Ag₄Au₂Cu intermetallic [Immm, #71]; PET-OMat-S (machine-learned potential); volume 17.0 Å³ per atom
Te₂P₂S [C2/m, #12]; LDA; volume 22.0 Å³ per atom
Na₂LiCa₆N₃Se₃ [C2/m, #12]; PBEsol (remark: doubtful: it relaxed to a cell whose proportions differ from the given one's by over 8%); volume 19.5 Å³ per atom
zinc-blende CdS [F-43m]; Stillinger-Weber (force field); volume 24.8 Å³ per atom [experimental value: volume = 24.81 Å³/atom (diffraction)]
Ag2Cu3 [P4/nmm]; r2SCAN; volume 13.8 Å³ per atom
ordered Ga₀.₂₅Al₀.₇₅As₀.₅P₀.₅ [Pm, #6]; PBEsol; volume 21.6 Å³ per atom
Zr₈Ir₃Rh₃Co₂ intermetallic [Cm, #8]; PBEsol; volume 17.3 Å³ per atom
Ba2CaPbSe4 [P2/m]; HSE06; volume 32.0 Å³ per atom
FrLi2P [Pmmn]; mBEEF; volume 25.7 Å³ per atom
Li2CdGe [Fm-3m]; PET-MAD-S 1.6 (machine-learned potential); volume 16.3 Å³ per atom
Mn₄Fe₈CoNi intermetallic [C2, #5]; MEAM (force field); volume 11.8 Å³ per atom
Co₂NiPt₇Pd₂ intermetallic [I4mm, #107]; EAM (force field); volume 13.9 Å³ per atom